{"formula": "tetragonal SrAuSeF", "sg": "P4/nmm, No. 129", "xc": "LDA", "elastic tensor component C33 [GPa]": 78.12, "elastic tensor component C44 [GPa]": 30.38, "Hill-averaged Poisson ratio": 0.341, "longitudinal sound velocity vl (polycrystalline) [km/s]": 3.612, "polycrystalline shear wave velocity [km/s]": 1.774, "Debye temperature derived from elastic moduli [K]": 224.2}
{"formula": "tetragonal Re4Fe2PtNi3", "sg": "P4mm, No. 99", "case": "in the unit cell of Mn4Fe2PtNi3", "xc": "PBEsol", "average nearest-neighbour interatomic distance [angstrom]": 2.441, "avg. 1NN shell distance (Re site) [angstrom]": 2.591}
{"formula": "Mo4GaTe4Se4", "sg": "F-43m", "case": "-1.5% biaxial strain in the (001) plane", "xc": "PBEsol", "DOS near EF (about ±0.4 eV) [states/eV per atom]": 0.604, "energy difference ΔE with respect to the unstrained lattice [meV/atom]": 3.661, "average in-plane normal stress (+ tensile, − compressive) [GPa]": -1.812}
{"formula": "Zn8SeTe7", "sg": "Pmm2", "xc": "r2SCAN+D4+SOC", "volume [Å³ per atom]": 27}
{"formula": "trigonal RaMgPH", "sg": "P3m1, No. 156", "xc": "r2SCAN", "Debye temperature derived from elastic moduli [K]": 271.4}
{"formula": "orthorhombic Ta3ReS6Se2", "sg": "Imm2, No. 44", "case": "+3% (010) biaxial strain, out-of-plane dimension fixed", "xc": "HISS", "calculated bandgap [eV]": 0.0}
{"formula": "cubic Ru21B6Sn2", "sg": "Fm-3m, No. 225", "xc": "r2SCAN", "volume [Å³ per atom]": 13}
{"formula": "cubic Ca2YSbO6", "sg": "Fm-3m, No. 225", "xc": "MACE-MPA-0 (machine-learned potential)", "volume [Å³ per atom]": 14}
{"formula": "rhombohedral Cu6Pb", "sg": "R-3m, No. 166", "xc": "PBEsol", "DOS near EF (about ±0.2 eV) [states/eV per atom]": 0.295}
{"formula": "hexagonal Zr6PtAl2", "sg": "P-62m, No. 189", "xc": "MACE-MPA-0 (machine-learned potential)", "remark": "without LO-TO splitting", "highest phonon wavenumber at q = 0 (without LO–TO splitting) [cm⁻¹]": 234}
{"formula": "trigonal Ba2MgS3", "sg": "P-3m1, No. 164", "xc": "PBEsol", "Debye temperature derived from elastic moduli [K]": 260.8}
{"formula": "La2Li3AlSn4", "sg": "P-4m2", "xc": "PBEsol", "E_form [eV/atom]": -0.6}
{"formula": "hexagonal ScHfN", "sg": "P-6m2, No. 187", "case": "pressure: 5 GPa", "xc": "r2SCAN", "volume [Å³ per atom]": 15}
{"formula": "rhombohedral antimony telluride", "sg": "R-3m, No. 166", "xc": "r2SCAN+D3(BJ)", "volume [Å³ per atom]": 31}
{"formula": "CoCu8", "sg": "I4/mmm", "xc": "EAM (force field)", "arithmetic mean of the Voigt and Reuss shear moduli [GPa]": 50.85, "E_VRH [GPa]": 135.4, "elastic tensor component C11 [GPa]": 222.6, "elastic tensor component C12 [GPa]": 63.01, "elastic tensor component C13 [GPa]": 116.8, "elastic tensor component C33 [GPa]": 168.9}
{"formula": "monoclinic Nb5Fe", "sg": "C2/m, No. 12", "xc": "PBEsol", "calculated density [g cm⁻³]": 8.887, "average nearest-neighbour interatomic distance [angstrom]": 2.715, "unit-cell parameter a [angstrom]": 10.08, "cell parameter along the b axis [angstrom]": 3.213, "unit cell dimension c [angstrom]": 6.323, "interaxial angle β in the conventional cell [degrees]": 108.2}
{"formula": "monoclinic MnCoFe2Ni2", "sg": "P2/m, No. 10", "xc": "PET-OMat-S (machine-learned potential)", "K0 [GPa]": 82}
{"formula": "orthorhombic Nb15Co", "sg": "Cmmm, No. 65", "case": "under uniaxial strain of +1.6% in the [010] direction", "xc": "r2SCAN", "volume [Å³ per atom]": 18}
{"formula": "cubic sulfur", "sg": "Pm-3m, No. 221", "xc": "HISS", "remark": "doubtful", "average vF [10⁵ m/s]": 18.46}
{"formula": "orthorhombic W2Co3Ag3", "sg": "Amm2, No. 38", "xc": "PBEsol", "E_form [eV/atom]": 0.5}
{"formula": "Gd2S3-type yttrium oxide", "sg": "Pnma, No. 62", "xc": "LDA", "remark": "doubtful: it includes the strain energy of another functional's geometry", "total-energy difference E − E_Ia-3 [meV/atom]": 49.15}
{"formula": "trigonal Pt2PdSe6", "sg": "P-31c, No. 163", "xc": "TPSS", "DOS near EF (about ±0.4 eV) [states/eV per atom]": 0.335}
{"formula": "rhombohedral ScIn3AlN5", "sg": "R3m, No. 160", "xc": "PBEsol", "volume [Å³ per atom]": 14}
{"formula": "manganese aluminum boride MAB phase", "case": "under biaxial strain of -1.2% in the (100) plane", "experiment": "unstrained Mn2AlB2 (Cmmm): volume 9.35 Å³/atom (diffraction)", "xc": "SevenNet-0 (machine-learned potential)", "volume [Å³ per atom]": 9}
{"formula": "rhombohedral thallium hexafluoroantimonate", "sg": "R-3, No. 148", "xc": "r2SCAN", "polycrystalline shear wave velocity [km/s]": 1.302, "Debye temperature derived from elastic moduli [K]": 172.5}
{"formula": "cubic zirconium dodecaboride", "sg": "Fm-3m, No. 225", "experiment": "volume 7.82 Å³/atom (293 K, diffraction)", "xc": "HISS", "volume [Å³ per atom]": 8}
{"formula": "Rh3PtCu4", "sg": "P2/m", "case": "at 12 GPa", "xc": "OFR2", "DOS near EF (about ±0.2 eV) [states/eV per atom]": 0.849}
{"formula": "orthorhombic La4Au3Ge", "sg": "Pmm2, No. 25", "xc": "PBEsol", "volume [Å³ per atom]": 27}
{"formula": "orthorhombic CuIn3Sb3", "sg": "Fmm2, No. 42", "xc": "PBEsol", "unit-cell parameter a [angstrom]": 4.416, "cell parameter along the b axis [angstrom]": 4.537, "unit cell dimension c [angstrom]": 33.04, "calculated density [g cm⁻³]": 7.760, "average nearest-neighbour interatomic distance [angstrom]": 3.005}
{"formula": "triclinic FeRh2S4", "sg": "P-1, No. 2", "xc": "HISS", "remark": "doubtful: the cell isn't fully relaxed", "magnetic moment [μ_B/atom]": 0.0}
{"formula": "rock-salt TaC", "sg": "Fm-3m", "experiment": "Debye temperature 616 K (calorimetric, per gram-atom basis, average or preferred value, low-temperature heat capacity)", "xc": "PET-OMAD-S (machine-learned potential)", "longitudinal sound velocity vl (polycrystalline) [km/s]": 5.934, "polycrystalline shear wave velocity [km/s]": 3.267, "Debye temperature derived from elastic moduli [K]": 488.4}
{"formula": "pyrite platinum pernitride", "case": "under biaxial strain of -1.5% in the (111) plane", "xc": "PBEsol", "volume [Å³ per atom]": 9}